Computed values

c-BN by r2SCAN meta-GGA → computed smallest direct gap 9.533 eV; vs observed: BN (hexagonal (layered), P63/mmc): smallest direct gap 6.42 eV (film, 300 K, photocurrent excitation spectroscopy)
hexagonal Mo1 Ni1 P2 in P63/mmc, uniaxial strain ε = +2.4% along [0001] by MACE-MPA-0 (machine-learned potential) → lowest optical phonon at the zone centre (negative if imaginary) 87.77 cm⁻¹